Computed values

Q: What does PBE give for HfNbAl6 (space group C2/m)?
A: The density of states within about 0.4 eV of the Fermi level is 0.266 states/eV per atom.

Q: What does PET-OMat-S (machine-learned potential) give for AlB3N2AsP (space group Cm)?
A: The volume is 15.7 Å³/atom.

Task: estimate the PBEsol result for the (10-10) surface plane of CsCaBr3 (space group P6_3/mmc, hexagonal) (film thickness 6.7 Å).
Answer: electron affinity 1.76 eV

Task: estimate the PBE result for the (0 0 1) surface plane of YNbO4 (space group P2/c, monoclinic) (film thickness 10.6 Å).
Answer: ionization energy 7.19 eV

Task: estimate the PBE result for ordered Na0.5Li0.5S (space group C2/m, monoclinic).
Answer: mean electron effective mass 0.55 m_e

Task: estimate the PBEsol result for the (001) surface of Ru (space group Fm-3m) (20.7 Å film).
Answer: surface energy 3.49 J/m2

Q: What does PBE give for Nb4TaC3N2 (space group Amm2, orthorhombic)?
A: The formation energy is -0.62 eV/atom.

Q: What does PBEsol give for the (1 0 0) surface plane of PtNiGe2 (space group Pmn2_1, orthorhombic) (film thickness 3.6 Å)?
A: The density of states within about 0.2 eV of the Fermi level is 0.462 states/eV per atom.

Task: estimate the PBEsol result for MgAg2La (space group Fm-3m).
Answer: density 6.927 g/cm³, mean distance to the nearest neighbour 3.090 Å, lattice constant a 7.136 Å, mean distance from Mg to its 8 nearest neighbours 3.090 Å and mean distance from Ag to its 8 nearest neighbours 3.090 Å

Q: What does RPBE give for cubic GeTe?
A: The volume is 27.7 Å³/atom.
When GeTe (Fm-3m) is measured, the volume is 27.27 Å³/atom (diffraction).

Task: estimate the rev-vdW-DF2 result for ordered GeSb2Se1.5Te2.5 (space group Cm, monoclinic) (remark: doubtful).
Answer: mean electron effective mass 0.14 m_e

Task: estimate the PBE0@PBE result for a substitutional In impurity at the Ga site in GaAl2N3 (space group Cmc2_1, orthorhombic) (1/4 substitution).
Answer: theoretical gap between filled and empty levels 4.486 eV

Q: What does PBE give for the (11-20) surface plane of CoCu (space group P-6m2, hexagonal) (film thickness 6.2 Å)?
A: The work function is 4.49 eV.

Q: What does PBEsol give for FePbGeTaO6 (space group F-43m)?
A: The net magnetic moment is 0.44 μB/atom.

Task: estimate the PBEsol result for PdNi3Si4 (space group Pm, monoclinic).
Answer: lattice constant a 5.220 Å, lattice constant b 3.380 Å and lattice constant c 5.674 Å

Q: What does PBE+rVV10L give for an isolated sheet of 2H beta-GaSe (1-layer)?
A: The ionization energy is 5.87 eV.
As measured, GaSe (phase not stated) has an ionisation energy of 5.4 eV.

Q: What does PBEsol give for the (0 1 0) surface plane of Au3Ag (space group C2/m, monoclinic) (film thickness 8.6 Å)?
A: The mean distance to the nearest neighbour is 2.795 Å, the distance between the film's outermost nuclei is 7.104 Å and the shortest distance between two atoms is 2.771 Å.

Q: What does PBE give for the (111) surface of LuGa3 (space group Pm-3m) (7.3 Å film)?
A: The mean distance to the nearest neighbour is 2.898 Å, the distance between the film's outermost nuclei is 5.115 Å and the shortest distance between two atoms is 2.848 Å.

Q: What does PBE give for the (11-20) surface of CdZnS2 (space group P3m1) (4.0 Å film)?
A: The mean distance to the nearest neighbour is 2.326 Å, the distance between the film's outermost nuclei is 2.543 Å and the shortest distance between two atoms is 2.273 Å.

Q: What does PBEsol give for neutral Si on the C site (site 1 of 2) in 4H-SiC (32-atom supercell)?
A: The mean outward shift of the defect site's first shell of neighbours is 0.224 Å and the largest shift of a host atom is 0.291 Å.

Q: What does PBE give for a substitutional Te impurity at the I site (4-fold site) in Na4BaS2I2 (space group P4/mmm, tetragonal) (25% Te substitution)?
A: The net spin moment of the cell is 0.991 μB and the largest spin moment on one atom is 0.264 μB.

Task: estimate the PBE0@PBE result for the (0 1 0) surface plane of ordered Sn0.5Si0.5O2 (space group Cmmm, orthorhombic) (film thickness 13.0 Å).
Answer: theoretical band gap 3.80 eV

Task: estimate the PBE result for the (1 0 0) surface plane of Ta5Nb (space group P2/m, monoclinic) (film thickness 8.5 Å).
Answer: work function 3.33 eV

Q: What does LDA give for Rb substituting for Ba in BaPtSi3 (space group I4mm) (1 in 5)?
A: The density of states within about 0.4 eV of the Fermi level is 0.334 states/eV per atom.